{"compound": "MgScTi intermetallic", "space_group": "P4/nmm", "method": "DFT (PBEsol)", "volume per atom [Å^3/atom]": 20.5}
{"compound": "ordered Hf₀.₂₅Zr₀.₇₅O₂", "space_group": "C222", "system": "on the lattice of HfTi3O8", "method": "PBEsol+U", "calculated energy band gap [eV]": 4.05}
{"compound": "magnesium gallium tin arsenide (MgGa₂SnAs₄)", "space_group": "I-42m", "method": "r2SCAN0", "calculated lowest direct bandgap [eV]": 1.915}
{"compound": "RbHS", "space_group": "I4/m", "method": "DFT-LDA", "volume per atom [Å^3/atom]": 20.1}
{"compound": "Ti₆CuPd intermetallic", "space_group": "Pm-3", "method": "DFT (PBEsol)", "remark": "without LO-TO splitting", "highest-frequency Γ mode without LO–TO splitting [cm⁻¹]": 297}
{"compound": "ordered Si₀.₅Ge₀.₅", "space_group": "P-6m2", "system": "+3.6% shear strain between [0001] and [11-20]", "method": "GFN1-xTB (tight binding)", "remark": "without LO-TO splitting", "highest-frequency Γ mode without LO–TO splitting [cm⁻¹]": 371, "experiment": "Si0.5Ge0.5 (diamond-type random alloy, Fd-3m): highest zone-centre phonon 490 cm⁻¹ (film, 300 K, Raman scattering)"}
{"compound": "Ca₅OSe₄", "space_group": "I-4m2", "method": "r2SCAN meta-GGA", "lowest Γ-point phonon frequency excluding acoustic modes (imaginary reported as negative) [cm⁻¹]": 29.41}
{"compound": "lead lanthanum niobium oxide (Pb₂LaNbO₆)", "space_group": "I4/m", "method": "r2SCAN+rVV10", "hole eff. mass (directional harmonic avg.) [m₀]": 0.656}
{"compound": "RuCu₂Al intermetallic", "space_group": "F-43m", "method": "LDA (VWN)", "electronic DOS in a window of about ±0.2 eV centered on the Fermi energy [states/eV per atom]": 0.380, "mean carrier speed at the Fermi energy [10⁵ m/s]": 4.976}
{"compound": "ZrCu₂In intermetallic", "space_group": "Fm-3m", "system": "at 6 GPa", "method": "PET-OMAD-S (machine-learned potential)", "remark": "without LO-TO splitting", "highest-frequency Γ mode without LO–TO splitting [cm⁻¹]": 210}
{"compound": "cadmium zinc selenide (Cd₂Zn₅Se₇)", "space_group": "R3m", "method": "PET-MAD-S 1.6 (machine-learned potential)", "C44 [GPa]": 19.67, "ν_VRH": 0.315, "longitudinal wave velocity of the polycrystalline aggregate [km s⁻¹]": 4.035, "polycrystalline transverse sound velocity [km s⁻¹]": 2.098, "Debye temperature derived from elastic moduli [K]": 240.9}
{"compound": "Ti₃C₂N", "space_group": "P-3m1", "system": "on the lattice of Zr3C2N", "method": "HSE06 hybrid DFT", "calculated energy band gap [eV]": 0.00}
{"compound": "AgSn2", "space_group": "Pnnm", "method": "DFT (PBEsol)", "volume per atom [Å^3/atom]": 24.8}
{"compound": "L12 Fe₃Ga", "method": "PBEsol+SOC", "magnetic moment per atom [μB per atom]": 1.74}
{"compound": "CuAlTe₂ (copper aluminum ditelluride)", "space_group": "I-42d", "method": "PET-MAD-S 1.6 (machine-learned potential)", "enthalpy of formation [eV/atom]": -0.43}
{"compound": "CaSi2O5", "space_group": "C2/c", "system": "on the lattice of CaGe2O5", "method": "r2SCAN meta-GGA", "calculated energy band gap [eV]": 4.45}
{"compound": "ScZn₂SbS₃O₃", "space_group": "P1", "method": "SCAN+rVV10", "remark": "doubtful", "effective mass of electrons [m₀]": 1.04}
{"compound": "ordered In₀.₂₅Ga₀.₂₅Al₀.₅N", "space_group": "P-42m", "system": "-1% biaxial strain in the (001) plane", "method": "PBEsol+D3(BJ)", "volume per atom [Å^3/atom]": 11.7}
{"compound": "Cd₄Bi intermetallic", "space_group": "P-3m1", "method": "BEEF-vdW", "volume per atom [Å^3/atom]": 26.7}
{"compound": "ordered Ga₀.₅Al₀.₅P₀.₇₅Sb₀.₂₅", "space_group": "P3m1", "method": "HSE06 hybrid DFT", "remark": "doubtful: it includes the strain energy of another functional's geometry", "enthalpy of formation [eV/atom]": -0.48}
{"compound": "SrLi2SiSSe3", "space_group": "Cm", "method": "HSE06 hybrid DFT", "effective mass of electrons [m₀]": 0.40}
{"compound": "V₂S₃ (vanadium(III) sulfide)", "space_group": "R-3c", "system": "at 4 GPa", "method": "r2SCAN meta-GGA", "lowest Γ-point phonon frequency excluding acoustic modes (imaginary reported as negative) [cm⁻¹]": 127.1}
{"compound": "Sc₂NiAl₈ intermetallic", "space_group": "P4/mmm", "method": "DFT (PBEsol)", "enthalpy of formation [eV/atom]": -0.49}
{"compound": "Nb₂CuSn intermetallic", "space_group": "P4/mmm", "method": "SevenNet-l3i5 (machine-learned potential)", "Voigt–Reuss–Hill shear modulus [GPa]": 37.46, "VRH Young's modulus [GPa]": 103.4, "C11 [GPa]": 166.4, "C12 [GPa]": 150.7, "C13 [GPa]": 111.7, "C33 [GPa]": 210.4}
{"compound": "CaZn₂S₂Te", "space_group": "P3m1", "method": "AM05", "calculated energy band gap [eV]": 0.50}
{"compound": "B1 yttrium nitride", "method": "HSE06 hybrid DFT", "remark": "without LO-TO splitting", "highest-frequency Γ mode without LO–TO splitting [cm⁻¹]": 205}
{"compound": "C₅H₃ClN₂O₂", "space_group": "P1", "method": "r2SCAN+rVV10", "volume per atom [Å^3/atom]": 11.0, "experiment": "volume 11.50 Å³/atom (100 K, diffraction)"}
{"compound": "HgZn3Se4", "space_group": "R3m", "method": "r2SCAN meta-GGA", "volume per atom [Å^3/atom]": 24.3}
{"compound": "YPdGa₆ intermetallic", "space_group": "P4/mmm", "method": "HSE06 hybrid DFT", "remark": "doubtful", "electronic DOS in a window of about ±0.2 eV centered on the Fermi energy [states/eV per atom]": 0.244}
{"compound": "CsGaGeBrCl₅", "space_group": "P1", "system": "on the lattice of RbGaGeBrCl5", "method": "DFT (PBEsol)", "remark": "without LO-TO splitting", "highest-frequency Γ mode without LO–TO splitting [cm⁻¹]": 297}
{"compound": "wurtzite boron phosphide", "system": "-0.8% uniaxial strain along [11-20]", "method": "r2SCAN meta-GGA", "energy relative to the unstrained structure [meV/atom]": 1.052, "σ (uniaxial, tension positive) [GPa]": -3.455}
{"compound": "La6Zn4AlSn", "space_group": "I4/mmm", "method": "DFT (PBEsol)", "electronic DOS in a window of about ±0.4 eV centered on the Fermi energy [states/eV per atom]": 0.851}